Relaxed structures from a DFT study of interstitial Mn in SnO (P4/nmm)

They can include metastable forms and reference structures, such as a clean host or a free molecule. Learned potentials proposed many of the starting structures, and made any amorphous part.

A periodic cell (MnO24Sn24, charge +3, atomic moments summing to 2 μB), relaxed in r2SCAN+rVV10 with forces of up to 0.28 eV/Å left:
49
Lattice="7.5891 -3.7946 4.7668 3.7946 7.5891 -4.7668 -3.7946 7.5891 4.7668" pbc="T T T"
Sn 6.616 6.283 -1.185
Sn 2.887 6.545 -1.159
Sn 2.849 10.465 -1.142
Sn 2.839 2.743 -1.022
O 10.306 4.79 -0.087
O 2.958 8.489 -0.058
O 4.837 2.69 0.002
O 0.831 2.839 0.01
O 2.887 4.623 0.035
O 6.676 4.561 -0.024
O 4.831 6.492 -0.003
O 0.997 6.554 -0.046
O 8.399 6.61 -0.014
O 1.02 10.385 0.043
O 0.847 14.306 0.06
O 2.77 0.985 0.465
Sn 4.823 8.513 1.009
Sn 0.577 0.977 1.147
Sn 0.951 12.315 1.14
Sn 5.093 0.937 1.202
Sn 4.764 4.639 1.169
Sn 0.915 4.735 1.154
Sn 8.51 4.669 1.164
Sn 1.041 8.474 1.154
Mn 2.815 0.967 2.387
Sn 6.643 10.39 3.546
Sn 6.559 -0.902 3.601
Sn 6.64 2.838 3.635
Sn 2.816 3.206 3.628
Sn 6.727 6.553 3.591
Sn 2.934 6.679 3.594
Sn 2.943 10.297 3.578
Sn -0.979 6.747 3.751
O 2.773 0.981 4.299
O 4.651 2.926 4.736
O 4.861 6.597 4.741
O 6.751 8.482 4.68
O 6.55 0.971 4.81
O 0.967 2.968 4.762
O 6.714 4.658 4.803
O -0.972 4.831 4.769
O 2.833 4.89 4.825
O 0.974 6.763 4.779
O 3.019 8.475 4.827
O 4.829 10.348 4.78
Sn 4.618 0.959 5.811
Sn 0.923 4.819 5.94
Sn 4.945 8.472 5.93
Sn 4.819 4.769 5.959

A periodic cell (MnO24Sn24, charge +3, atomic moments summing to 3.8 μB), relaxed in r2SCAN+rVV10:
49
Lattice="7.5891 -3.7946 4.7668 3.7946 7.5891 -4.7668 -3.7946 7.5891 4.7668" pbc="T T T"
Sn 2.831 2.876 -1.444
Sn 2.859 6.65 -1.152
Sn 6.655 6.68 -1.151
Sn 2.855 10.438 -1.156
O 2.853 0.977 0.022
O 4.685 2.833 0.023
O 1.017 2.851 -0.023
O 2.864 4.698 -0.026
O 6.643 4.76 -0.021
O 0.944 6.656 -0.032
O 4.742 6.663 0.014
O 2.854 8.545 -0.004
O 0.934 10.431 -0.048
O 0.921 14.21 -0.028
O 6.638 8.544 0.083
O 4.742 10.442 0.072
Sn 0.829 0.823 1.129
Sn 4.874 0.838 1.145
Sn 8.542 4.742 1.136
Sn 4.851 4.845 1.142
Sn 0.859 4.861 1.128
Sn 0.956 8.559 1.118
Sn 0.94 12.311 1.105
Sn 4.7 8.532 1.206
Mn 2.834 2.813 1.254
Sn 6.638 -0.941 3.618
Sn 6.603 2.866 3.596
Sn -0.942 6.646 3.63
Sn 2.874 6.592 3.61
Sn 6.624 6.621 3.591
Sn 2.826 10.432 3.614
Sn 6.601 10.408 3.563
Sn 2.845 2.843 3.865
O 6.635 -2.848 4.729
O 6.641 4.736 4.749
O 2.873 8.517 4.744
O 6.634 8.526 4.709
O 4.732 10.438 4.748
O 4.741 -0.938 4.766
O 6.642 0.96 4.763
O 4.743 2.841 4.84
O -0.948 4.746 4.772
O 2.862 4.731 4.848
O 0.967 6.618 4.771
O 4.745 6.627 4.767
Sn 4.774 8.548 5.878
Sn 4.767 0.912 5.974
Sn 0.909 4.755 5.973
Sn 4.788 4.766 5.953

A periodic cell (MnO24Sn24, charge +1, atomic moments summing to 2.4 μB), relaxed in r2SCAN+rVV10:
49
Lattice="7.5891 -3.7946 4.7668 3.7946 7.5891 -4.7668 -3.7946 7.5891 4.7668" pbc="T T T"
Sn 2.877 10.435 -1.196
Sn 6.633 6.619 -1.101
Sn 2.842 6.54 -1.035
O 0.986 10.47 -0.119
O 8.521 2.865 -0.005
O 8.562 6.634 0.04
O 2.83 8.521 -0.006
O 4.726 10.409 0.039
O 10.435 4.715 0.06
O 6.625 4.753 0.103
O 0.94 6.632 0.102
O 4.721 6.612 0.09
O 6.611 8.516 0.055
Mn 2.836 2.824 0.193
O 2.818 4.706 0.349
O 2.865 0.949 0.358
O 0.955 2.81 0.371
O 4.729 2.84 0.351
Sn 0.948 8.579 1.056
Sn 1.006 12.378 1.072
Sn 8.556 4.742 1.201
Sn 4.716 8.549 1.201
Sn 0.829 0.787 1.338
Sn 4.87 0.833 1.378
Sn 0.825 4.844 1.377
Sn 4.843 4.85 1.368
Sn -0.942 10.449 2.454
Sn 6.653 6.661 3.519
Sn 6.635 10.479 3.543
Sn 2.796 2.788 3.625
Sn 6.679 2.794 3.6
Sn 2.797 6.672 3.6
Sn 6.723 -0.968 3.74
Sn -0.913 6.758 3.674
Sn 2.757 10.458 3.729
O 6.652 4.72 4.645
O 4.716 6.645 4.645
O 6.66 8.583 4.64
O 4.739 2.791 4.666
O 2.795 4.734 4.681
O -0.896 4.781 4.692
O -2.843 6.688 4.707
O 6.676 0.945 4.833
O 0.973 6.683 4.849
O 2.849 8.55 4.839
Sn 4.712 4.703 5.82
Sn 4.791 8.553 5.812
Sn 4.735 0.956 5.931
Sn 0.944 4.736 5.913

A periodic cell (MnO24Sn24, charge +1, atomic moments summing to 3.6 μB), relaxed in r2SCAN+rVV10 with forces of up to 0.33 eV/Å left:
49
Lattice="7.5891 -3.7946 4.7668 3.7946 7.5891 -4.7668 -3.7946 7.5891 4.7668" pbc="T T T"
Sn 2.873 10.437 -1.194
Sn 6.628 6.619 -1.11
Sn 2.845 6.546 -1.034
O 0.985 10.466 -0.111
O 8.526 2.856 -0.003
O 8.557 6.632 0.03
O 2.828 8.524 0
O 4.724 10.414 0.038
O 6.627 4.748 0.091
O 10.435 4.721 0.051
O 0.94 6.633 0.1
O 4.725 6.616 0.091
O 6.611 8.516 0.052
Mn 2.839 2.83 0.253
O 4.723 2.839 0.334
O 2.828 4.708 0.348
O 2.86 0.953 0.355
O 0.961 2.815 0.354
Sn 0.941 8.582 1.065
Sn 1.004 12.371 1.093
Sn 8.556 4.742 1.191
Sn 4.718 8.555 1.199
Sn 0.826 0.792 1.333
Sn 4.874 0.825 1.367
Sn 0.815 4.849 1.37
Sn 4.852 4.851 1.36
Sn -0.951 10.439 2.449
Sn 6.657 6.661 3.526
Sn 6.644 10.477 3.544
Sn 2.798 2.795 3.638
Sn 6.673 2.796 3.597
Sn 2.801 6.668 3.598
Sn 6.714 -0.969 3.722
Sn -0.924 6.752 3.673
Sn 2.772 10.456 3.716
O 6.649 4.718 4.65
O 4.72 6.644 4.647
O 6.666 8.582 4.65
O 4.743 2.797 4.671
O 2.798 4.742 4.685
O -0.901 4.778 4.694
O -2.844 6.684 4.72
O 6.672 0.942 4.826
O 0.967 6.681 4.84
O 2.85 8.548 4.834
Sn 4.714 4.705 5.839
Sn 4.795 8.541 5.819
Sn 4.731 0.956 5.926
Sn 0.943 4.737 5.911

A periodic cell (MnO24Sn24, charge -1, atomic moments summing to 2.9 μB), relaxed in r2SCAN+rVV10 with forces of up to 0.24 eV/Å left:
49
Lattice="7.5891 -3.7946 4.7668 3.7946 7.5891 -4.7668 -3.7946 7.5891 4.7668" pbc="T T T"
Sn 6.71 6.585 -1.185
Sn 2.884 10.409 -1.199
Sn 2.803 6.458 -1.04
O 4.637 3.126 -0.365
O 2.904 8.445 -0.053
O 1.031 10.415 -0.087
O 6.764 4.712 0.003
O 10.423 4.682 -0.042
O 4.823 6.543 -0.024
O 0.865 6.685 0.037
O 4.724 10.406 0.04
O 0.868 14.192 -0.023
O 2.784 0.759 0.513
O 0.777 2.829 0.483
O 2.739 4.911 0.516
Mn 2.864 2.788 0.621
Sn 4.747 8.481 1.129
Sn 0.989 8.562 1.135
Sn 1.005 12.315 1.105
Sn 8.6 4.714 1.157
Sn 4.885 4.792 1.213
Sn 0.754 0.763 1.35
Sn 4.89 0.762 1.437
Sn 0.753 4.896 1.387
Sn -0.758 10.491 2.787
Sn 6.627 10.395 3.548
Sn 2.795 2.837 3.6
Sn 6.643 2.879 3.579
Sn 6.628 6.636 3.576
Sn 2.807 6.724 3.592
Sn 2.852 10.445 3.578
Sn 6.795 -0.938 3.729
Sn -0.952 6.805 3.728
O 2.842 0.929 4.712
O 4.688 2.85 4.676
O 2.802 4.733 4.67
O -0.895 4.802 4.715
O 6.613 4.776 4.747
O 4.681 6.668 4.738
O 6.655 8.495 4.709
O 4.802 -0.945 4.805
O 6.615 1.024 4.771
O 1.006 6.683 4.823
O 2.786 8.636 4.802
O 4.795 10.407 4.752
Sn 4.726 0.96 5.895
Sn 0.956 4.741 5.907
Sn 4.7 4.742 5.867
Sn 4.768 8.567 5.921

A periodic cell (MnO24Sn24, charge -1, atomic moments summing to 3.9 μB), relaxed in r2SCAN+rVV10 with forces of up to 0.12 eV/Å left:
49
Lattice="7.5891 -3.7946 4.7668 3.7946 7.5891 -4.7668 -3.7946 7.5891 4.7668" pbc="T T T"
Sn 6.682 6.624 -1.151
Sn 2.876 10.457 -1.194
Sn 2.845 6.489 -1.006
O 1.039 10.459 -0.081
O 10.376 4.685 0
O 4.809 6.595 0.026
O 2.856 8.46 0.009
O 6.63 8.546 0.032
O 4.713 10.38 0.046
O 8.508 2.81 0.083
O 6.711 4.776 0.063
O 0.904 6.658 0.08
Mn 2.812 2.845 0.245
O 4.837 2.863 0.334
O 2.829 0.802 0.446
O 0.801 2.824 0.382
O 2.826 4.876 0.466
Sn 0.969 8.578 1.082
Sn 8.574 4.748 1.208
Sn 4.738 8.522 1.185
Sn 0.996 12.377 1.188
Sn 0.801 0.769 1.322
Sn 4.883 4.849 1.333
Sn 4.862 0.83 1.368
Sn 0.783 4.875 1.359
Sn -0.924 10.397 2.467
Sn 6.603 10.427 3.536
Sn 2.78 2.803 3.589
Sn 6.671 2.846 3.561
Sn 2.801 6.671 3.568
Sn 6.666 6.653 3.564
Sn 6.726 -0.965 3.739
Sn -0.958 6.8 3.686
Sn 2.784 10.441 3.75
O 4.718 2.821 4.563
O 2.72 4.726 4.593
O 4.692 6.604 4.637
O 6.655 4.724 4.671
O -0.851 4.802 4.651
O -2.92 6.678 4.66
O 6.653 8.543 4.695
O 4.806 -0.913 4.849
O 6.647 1.018 4.779
O 0.998 6.716 4.825
O 2.878 8.517 4.83
Sn 4.743 1.02 5.897
Sn 4.722 4.717 5.894
Sn 0.945 4.756 5.879
Sn 4.781 8.486 5.857

A periodic cell (MnO24Sn24, atomic moments summing to 1.7 μB), relaxed in r2SCAN+rVV10:
49
Lattice="7.5891 -3.7946 4.7668 3.7946 7.5891 -4.7668 -3.7946 7.5891 4.7668" pbc="T T T"
Sn 2.868 10.429 -1.207
Sn 2.855 6.487 -1.068
Sn 6.63 6.615 -1.102
O 2.872 8.493 -0.09
O 1.01 10.452 -0.091
O 10.447 4.715 0.045
O 0.942 6.592 0.025
O 8.558 6.626 0.038
O 4.716 10.416 0.035
O 6.623 4.753 0.093
O 4.735 6.595 0.088
O 6.606 8.511 0.063
Mn 2.837 2.832 0.161
O 2.866 0.947 0.394
O 0.951 2.819 0.381
O 4.734 2.856 0.357
O 2.835 4.72 0.391
Sn 1 8.535 1.109
Sn 1.011 12.368 1.093
Sn 8.554 4.717 1.167
Sn 4.689 8.534 1.176
Sn 0.832 0.794 1.348
Sn 4.892 0.846 1.358
Sn 4.849 4.842 1.389
Sn 0.823 4.862 1.366
Sn -0.937 10.456 2.467
Sn 6.641 10.467 3.539
Sn 2.805 2.8 3.646
Sn 6.657 2.814 3.596
Sn 2.811 6.664 3.584
Sn 6.651 6.653 3.576
Sn 6.739 -0.961 3.736
Sn -0.918 6.791 3.678
Sn 2.727 10.468 3.681
O 4.721 2.797 4.717
O 2.793 4.727 4.709
O 6.655 4.716 4.697
O -0.898 4.79 4.676
O -2.839 6.693 4.724
O 4.709 6.655 4.684
O 6.66 8.594 4.672
O 4.719 10.486 4.671
O 6.652 0.945 4.829
O 0.972 6.681 4.838
O 2.811 8.559 4.752
Sn 4.733 0.947 5.945
Sn 0.931 4.744 5.905
Sn 4.717 4.724 5.87
Sn 4.751 8.596 5.856

A periodic cell (MnO24Sn24, atomic moments summing to 2.9 μB), relaxed in r2SCAN+rVV10 with forces of up to 0.46 eV/Å left:
49
Lattice="7.5891 -3.7946 4.7668 3.7946 7.5891 -4.7668 -3.7946 7.5891 4.7668" pbc="T T T"
Sn 2.863 10.437 -1.196
Sn 2.84 6.516 -1.058
Sn 6.636 6.629 -1.118
O 0.998 10.469 -0.095
O 8.501 2.866 0.003
O 8.567 6.637 0.048
O 2.829 8.507 -0.032
O 4.71 10.4 0.04
O 10.426 4.71 0.06
O 6.624 4.766 0.094
O 0.944 6.616 0.083
O 4.721 6.61 0.072
O 6.605 8.519 0.071
Mn 2.843 2.829 0.209
O 2.874 0.956 0.343
O 0.952 2.812 0.374
O 4.746 2.846 0.376
O 2.83 4.709 0.356
Sn 0.956 8.571 1.081
Sn 1.012 12.393 1.128
Sn 8.551 4.74 1.199
Sn 4.701 8.543 1.194
Sn 0.841 0.776 1.327
Sn 4.873 0.826 1.369
Sn 0.821 4.847 1.372
Sn 4.85 4.859 1.373
Sn -0.922 10.45 2.432
Sn 6.628 10.469 3.534
Sn 2.794 2.793 3.638
Sn 6.671 2.801 3.593
Sn 2.807 6.658 3.597
Sn 6.658 6.664 3.562
Sn -0.925 6.767 3.631
Sn 6.731 -0.976 3.736
Sn 2.747 10.46 3.727
O 4.743 2.783 4.647
O 2.779 4.738 4.678
O 6.661 4.71 4.665
O -0.887 4.782 4.651
O 4.716 6.643 4.665
O -2.842 6.706 4.663
O 6.658 8.597 4.67
O 6.674 0.942 4.823
O 0.962 6.689 4.827
O 2.845 8.542 4.823
Sn 4.735 0.97 5.928
Sn 0.931 4.744 5.888
Sn 4.727 4.705 5.896
Sn 4.787 8.546 5.852

A periodic cell (MnO24Sn24, atomic moments summing to 4.1 μB), relaxed in r2SCAN+rVV10 with forces of up to 0.26 eV/Å left:
49
Lattice="7.5891 -3.7946 4.7668 3.7946 7.5891 -4.7668 -3.7946 7.5891 4.7668" pbc="T T T"
Sn 2.859 10.434 -1.201
Sn 2.849 6.507 -1.086
Sn 6.627 6.622 -1.123
O 2.866 8.504 -0.089
O 1.005 10.449 -0.075
O 10.445 4.725 0.032
O 0.947 6.598 0.018
O 8.554 6.63 0.021
O 4.714 10.427 0.037
O 6.621 4.748 0.064
O 4.733 6.603 0.071
O 6.602 8.515 0.054
Mn 2.838 2.83 0.271
O 4.724 2.843 0.339
O 2.859 0.953 0.387
O 0.959 2.826 0.368
O 2.839 4.709 0.361
Sn 8.549 4.719 1.148
Sn 0.997 8.536 1.128
Sn 1 12.36 1.114
Sn 4.69 8.538 1.169
Sn 0.819 0.79 1.337
Sn 4.9 0.832 1.345
Sn 0.819 4.873 1.352
Sn 4.861 4.852 1.36
Sn -0.936 10.438 2.473
Sn 6.643 10.462 3.538
Sn 6.655 2.819 3.594
Sn 6.655 6.649 3.597
Sn 2.825 6.659 3.589
Sn 6.729 -0.954 3.714
Sn 2.807 2.814 3.665
Sn -0.929 6.777 3.672
Sn 2.749 10.45 3.666
O 4.725 2.808 4.722
O 2.8 4.739 4.729
O 6.657 4.711 4.712
O -0.91 4.786 4.683
O -2.844 6.687 4.731
O 4.721 6.651 4.696
O 6.663 8.591 4.683
O 4.726 10.475 4.675
O 6.651 0.946 4.824
O 0.964 6.677 4.826
O 2.822 8.549 4.759
Sn 4.724 0.95 5.935
Sn 0.929 4.747 5.906
Sn 4.726 4.726 5.897
Sn 4.768 8.582 5.881

A periodic cell (MnO24Sn24, charge +2, atomic moments summing to 4.6 μB), relaxed in r2SCAN+rVV10:
49
Lattice="7.5891 -3.7946 4.7668 3.7946 7.5891 -4.7668 -3.7946 7.5891 4.7668" pbc="T T T"
Sn 2.899 6.521 -1.15
Sn 6.62 6.261 -1.098
Sn 2.874 10.479 -1.146
Sn 2.832 2.739 -1.038
O 2.983 8.481 -0.086
O 4.856 2.702 -0.044
O 0.792 2.853 -0.023
O 1.025 6.569 -0.033
O 8.428 6.618 0.007
O 1.051 10.374 0.031
O 0.806 14.285 0.015
O 2.865 4.591 0.061
O 6.71 4.55 0.061
O 4.822 6.455 0.053
O 2.729 0.983 0.365
Sn 4.81 8.51 1.036
Sn 5.128 0.95 1.141
Sn 0.531 0.972 1.073
Sn 0.936 12.312 1.133
Sn 4.733 4.599 1.211
Sn 0.891 4.731 1.152
Sn 8.566 4.654 1.177
Sn 1.082 8.48 1.154
Mn 2.806 0.965 2.387
Sn 6.624 10.361 3.5
Sn 6.546 -0.873 3.552
Sn 6.654 2.873 3.639
Sn 6.735 6.52 3.591
Sn 2.937 6.633 3.58
Sn 2.966 10.334 3.561
Sn 2.794 3.228 3.704
Sn -0.983 6.756 3.73
O 2.763 1 4.434
O 6.492 -2.806 4.57
O 4.665 2.967 4.743
O 4.86 6.561 4.726
O 6.735 8.44 4.651
O 3.041 8.471 4.739
O 6.536 1.006 4.771
O 0.939 2.988 4.827
O -0.987 4.868 4.784
O 0.979 6.772 4.757
O 4.856 10.339 4.781
O 6.743 4.669 4.861
O 2.811 4.902 4.904
Sn 4.632 0.978 5.817
Sn 4.949 8.458 5.9
Sn 4.835 4.78 6.002
Sn 0.888 4.857 5.982

A periodic cell (MnO24Sn24, charge -1, atomic moments summing to 3.5 μB), relaxed in r2SCAN+rVV10:
49
Lattice="7.5891 -3.7946 4.7668 3.7946 7.5891 -4.7668 -3.7946 7.5891 4.7668" pbc="T T T"
Sn 2.851 10.434 -1.207
Sn 2.842 6.484 -1.087
Sn 6.634 6.637 -1.14
O 2.861 8.489 -0.098
O 1.019 10.462 -0.066
O 10.432 4.715 0.034
O 0.946 6.59 0.029
O 8.563 6.637 0.035
O 4.703 10.403 0.039
O 6.624 4.766 0.062
O 4.733 6.598 0.058
O 6.6 8.522 0.077
Mn 2.841 2.831 0.217
O 2.869 0.952 0.382
O 0.956 2.819 0.36
O 4.738 2.852 0.356
O 2.838 4.717 0.39
Sn 0.997 8.547 1.138
Sn 8.548 4.726 1.162
Sn 4.681 8.53 1.175
Sn 1.025 12.385 1.181
Sn 0.828 0.769 1.328
Sn 4.896 0.834 1.351
Sn 0.818 4.865 1.358
Sn 4.868 4.86 1.371
Sn -0.913 10.459 2.467
Sn 6.632 10.442 3.523
Sn 2.804 2.809 3.649
Sn 6.651 2.832 3.592
Sn 2.824 6.643 3.589
Sn 6.656 6.656 3.612
Sn -0.935 6.788 3.637
Sn 6.734 -0.966 3.718
Sn 2.743 10.455 3.675
O -0.881 4.789 4.631
O 4.728 2.78 4.678
O 2.763 4.729 4.701
O 6.664 4.711 4.722
O 4.707 6.64 4.698
O -2.847 6.71 4.672
O 6.663 8.595 4.711
O 4.708 10.477 4.706
O 6.66 0.942 4.81
O 0.958 6.692 4.823
O 2.817 8.547 4.753
Sn 4.734 0.966 5.937
Sn 0.917 4.748 5.883
Sn 4.763 8.566 5.896
Sn 4.739 4.725 5.978

A periodic cell (MnO50Sn50, charge +1, atomic moments summing to 2.4 μB), relaxed in r2SCAN+rVV10:
101
Lattice="0 -11.3837 4.7668 -7.5891 3.7946 9.5336 -11.3837 3.7946 -4.7668" pbc="T T T"
Sn -12.319 -0.96 -1.18
Sn -12.338 2.824 -1.17
Sn -8.537 2.826 -1.179
Sn -8.538 -1.012 -1.095
O -12.313 -2.856 0.015
O -10.434 -0.962 0.024
O -6.647 -0.971 0.039
O -2.846 -0.956 -0.049
O -12.326 0.935 -0.014
O -8.535 0.929 -0.03
O -4.753 0.924 -0.018
O -10.432 2.836 -0.029
O -14.226 2.852 -0.012
Mn -8.535 -4.756 0.13
O -4.756 -2.841 0.051
O -10.415 -4.77 0.273
O -6.654 -4.744 0.277
O -8.541 -2.877 0.278
Sn -2.804 -2.844 1.137
Sn -14.225 0.944 1.132
Sn -2.866 0.927 1.146
Sn -10.432 0.967 1.141
Sn -6.648 0.966 1.146
Sn -14.221 4.768 1.107
Sn -10.536 -6.77 1.32
Sn -6.509 -6.756 1.311
Sn -10.545 -2.741 1.301
Sn -6.532 -2.74 1.328
Sn -12.296 -4.772 3.544
Sn -12.305 -0.922 3.511
Sn -16.117 2.9 3.472
Sn -12.317 2.88 3.55
Sn -4.723 -8.565 3.591
Sn -8.537 -4.75 3.625
Sn -4.728 -4.748 3.595
Sn -8.533 -0.929 3.591
Sn -4.729 -0.941 3.599
Sn -8.552 2.837 3.551
Sn -0.88 -8.554 3.672
O -14.216 -4.756 4.641
O -12.309 -2.834 4.65
O -14.214 -0.941 4.574
O -16.136 0.982 4.556
O -2.824 -8.561 4.74
O -6.635 -8.549 4.734
O -12.325 -6.65 4.732
O -8.538 -6.65 4.747
O -4.733 -6.66 4.736
O -2.832 -4.76 4.74
O -6.638 -4.747 4.739
O -8.546 -2.839 4.742
O -4.735 -2.848 4.741
O -10.439 -0.918 4.721
O -6.635 -0.935 4.743
O -12.337 0.972 4.713
O -8.533 0.969 4.74
O -4.742 0.964 4.728
O -14.233 2.853 4.693
O -10.436 2.862 4.715
O -6.635 2.86 4.692
O -16.103 4.766 4.702
O -12.341 4.754 4.734
O -0.933 -10.456 4.809
O -10.432 -4.746 4.752
O -18.012 6.644 4.784
Sn -14.25 0.949 5.728
Sn -14.198 -2.869 5.762
Sn -6.635 -6.654 5.888
Sn -2.86 -6.654 5.896
Sn -10.442 -6.649 5.898
Sn -10.455 -2.823 5.87
Sn -6.637 -2.836 5.883
Sn -10.44 0.966 5.878
Sn -6.629 0.97 5.881
Sn -18.003 4.705 5.863
Sn -14.232 4.722 5.89
Sn -16.134 -0.939 7.151
Sn -8.574 -4.739 8.249
Sn -4.741 -4.736 8.184
Sn -4.732 -8.569 8.262
Sn -12.342 -4.725 8.341
Sn -8.576 -0.901 8.271
Sn -16.11 -4.668 8.426
Sn -12.395 -0.941 8.443
Sn -12.352 2.82 8.376
Sn -8.52 2.868 8.361
O -4.729 -6.653 9.337
O -6.659 -4.726 9.323
O -8.554 -2.824 9.385
O -6.636 -0.909 9.372
O -8.536 -6.632 9.466
O -10.432 -4.737 9.477
O -10.44 -0.928 9.484
O -8.525 0.966 9.485
O -14.212 -4.724 9.555
O -12.322 -2.841 9.56
O -16.114 -2.838 9.82
Sn -6.626 -6.618 10.486
Sn -6.662 -2.798 10.504
Sn -10.431 -6.623 10.639
Sn -10.382 -2.84 10.633

A periodic cell (MnO50Sn50, atomic moments summing to 1.8 μB), relaxed in r2SCAN+rVV10:
101
Lattice="0 -11.3837 4.7668 -7.5891 3.7946 9.5336 -11.3837 3.7946 -4.7668" pbc="T T T"
Sn -12.325 -0.965 -1.166
Sn -12.342 2.828 -1.153
Sn -8.541 2.82 -1.173
Sn -8.538 -1.044 -1.092
O -12.32 -2.85 0.034
O -10.439 -0.971 0.028
O -6.642 -0.968 0.039
O -2.845 -0.953 0.001
O -12.33 0.933 -0.003
O -8.54 0.92 -0.031
O -4.75 0.937 0.016
O -10.433 2.836 -0.017
O -14.225 2.854 0.007
Mn -8.537 -4.748 0.105
O -4.759 -2.834 0.055
O -10.423 -4.755 0.306
O -6.65 -4.745 0.316
O -8.544 -2.863 0.32
Sn -10.432 0.957 1.146
Sn -14.225 4.776 1.127
Sn -2.817 -2.848 1.155
Sn -14.228 0.946 1.15
Sn -2.859 0.938 1.169
Sn -6.655 0.963 1.152
Sn -10.537 -6.762 1.333
Sn -6.518 -6.754 1.327
Sn -10.546 -2.741 1.327
Sn -6.535 -2.736 1.339
Sn -12.333 -0.923 3.526
Sn -8.565 2.832 3.528
Sn -16.123 2.898 3.481
Sn -12.308 2.891 3.525
Sn -4.718 -8.568 3.606
Sn -12.311 -4.758 3.57
Sn -8.537 -4.74 3.641
Sn -4.736 -4.744 3.615
Sn -8.542 -0.936 3.601
Sn -4.728 -0.93 3.613
Sn -0.858 -8.551 3.685
O -14.211 -0.93 4.631
O -16.127 1.005 4.603
O -12.313 0.981 4.649
O -6.655 2.823 4.633
O -14.224 2.9 4.622
O -6.643 -8.552 4.741
O -12.326 -6.645 4.749
O -14.218 -4.751 4.673
O -12.324 -2.837 4.682
O -10.452 -0.934 4.725
O -8.56 0.959 4.739
O -4.735 0.968 4.746
O -10.438 2.865 4.718
O -16.12 4.779 4.701
O -12.321 4.77 4.729
O -0.932 -10.452 4.815
O -2.819 -8.556 4.753
O -4.74 -6.663 4.752
O -8.538 -6.646 4.751
O -2.843 -4.757 4.759
O -10.433 -4.737 4.763
O -6.64 -4.741 4.768
O -8.544 -2.834 4.767
O -4.739 -2.839 4.758
O -6.638 -0.924 4.752
O -18.024 6.652 4.792
Sn -14.216 -2.856 5.811
Sn -14.212 1.008 5.801
Sn -6.641 -6.656 5.901
Sn -2.863 -6.655 5.915
Sn -10.439 -6.644 5.909
Sn -10.465 -2.817 5.889
Sn -6.636 -2.824 5.91
Sn -10.463 0.969 5.865
Sn -6.646 0.989 5.875
Sn -18 4.709 5.874
Sn -14.229 4.718 5.865
Sn -16.134 -0.928 7.176
Sn -4.74 -8.554 8.281
Sn -12.341 -4.711 8.346
Sn -8.555 -4.726 8.263
Sn -4.744 -4.733 8.262
Sn -8.574 -0.898 8.294
Sn -16.125 -4.639 8.431
Sn -12.427 -0.931 8.448
Sn -12.34 2.835 8.381
Sn -8.534 2.861 8.368
O -4.746 -6.667 9.39
O -8.569 -6.628 9.396
O -6.671 -4.725 9.376
O -8.552 -2.806 9.414
O -6.638 -0.906 9.399
O -10.429 -4.708 9.477
O -10.456 -0.924 9.486
O -8.53 0.956 9.52
O -14.215 -4.722 9.554
O -12.337 -2.835 9.566
O -16.113 -2.839 9.852
Sn -6.652 -2.799 10.546
Sn -6.675 -6.66 10.565
Sn -10.415 -6.615 10.62
Sn -10.389 -2.83 10.638

A periodic cell (MnO50Sn50, charge +1, atomic moments summing to 2.5 μB), relaxed in r2SCAN+rVV10:
101
Lattice="0 -11.3837 4.7668 -7.5891 3.7946 9.5336 -11.3837 3.7946 -4.7668" pbc="T T T"
Sn -12.308 -0.972 -1.174
Sn -12.34 2.83 -1.174
Sn -8.539 2.833 -1.181
Sn -8.539 -1.008 -1.095
O -12.313 -2.862 0.019
O -4.747 -2.843 0.043
O -10.432 -0.967 0.036
O -6.644 -0.969 0.029
O -2.839 -0.959 -0.05
O -12.322 0.93 -0.033
O -8.539 0.931 -0.035
O -4.752 0.925 -0.025
O -14.218 2.849 -0.001
O -10.435 2.843 -0.028
Mn -8.531 -4.755 0.137
O -10.409 -4.765 0.264
O -6.653 -4.746 0.277
O -8.538 -2.877 0.27
Sn -2.799 -2.844 1.131
Sn -14.216 0.935 1.125
Sn -2.867 0.923 1.14
Sn -10.433 0.971 1.139
Sn -6.647 0.967 1.137
Sn -14.221 4.76 1.122
Sn -10.541 -6.768 1.311
Sn -6.514 -6.753 1.32
Sn -10.541 -2.745 1.305
Sn -6.527 -2.732 1.317
Sn -12.298 -0.919 3.516
Sn -8.559 2.83 3.54
Sn -16.121 2.899 3.477
Sn -12.312 2.881 3.54
Sn -4.723 -8.563 3.588
Sn -12.308 -4.763 3.56
Sn -8.535 -4.738 3.624
Sn -4.728 -4.746 3.589
Sn -8.532 -0.934 3.594
Sn -4.721 -0.942 3.6
Sn -0.887 -8.555 3.67
O -14.215 -0.935 4.573
O -16.13 0.978 4.55
O -2.827 -8.561 4.74
O -6.638 -8.547 4.732
O -4.735 -6.657 4.731
O -12.332 -6.642 4.731
O -8.541 -6.642 4.741
O -2.825 -4.764 4.729
O -14.22 -4.736 4.688
O -10.436 -4.735 4.749
O -6.637 -4.741 4.742
O -12.328 -2.828 4.683
O -4.729 -2.849 4.74
O -10.438 -0.922 4.735
O -6.631 -0.933 4.744
O -12.331 0.971 4.698
O -8.538 0.967 4.736
O -4.731 0.963 4.731
O -14.234 2.857 4.676
O -10.439 2.859 4.716
O -6.637 2.852 4.673
O -16.115 4.762 4.706
O -12.341 4.758 4.721
O -0.932 -10.454 4.799
O -8.543 -2.837 4.753
O -18.014 6.645 4.788
Sn -14.223 -2.839 5.743
Sn -14.236 0.966 5.743
Sn -6.637 -6.651 5.883
Sn -2.863 -6.655 5.894
Sn -10.442 -6.642 5.893
Sn -10.451 -2.822 5.886
Sn -6.631 -2.834 5.89
Sn -10.441 0.968 5.882
Sn -6.631 0.974 5.876
Sn -18.009 4.709 5.873
Sn -14.233 4.713 5.885
Sn -16.134 -0.943 7.153
Sn -8.58 -4.743 8.247
Sn -4.74 -4.738 8.174
Sn -4.731 -8.572 8.267
Sn -8.567 -0.911 8.281
Sn -8.517 2.867 8.347
Sn -16.114 -4.674 8.432
Sn -12.349 -4.716 8.355
Sn -12.389 -0.941 8.441
Sn -12.345 2.821 8.362
O -4.735 -6.65 9.328
O -6.661 -4.736 9.317
O -8.547 -6.632 9.445
O -8.541 -2.833 9.414
O -6.635 -0.935 9.414
O -10.44 -4.731 9.478
O -10.433 -0.935 9.484
O -8.517 0.96 9.478
O -14.216 -4.727 9.567
O -12.327 -2.836 9.57
O -16.116 -2.836 9.812
Sn -6.646 -6.636 10.497
Sn -6.644 -2.831 10.482
Sn -10.433 -6.625 10.633
Sn -10.386 -2.841 10.646
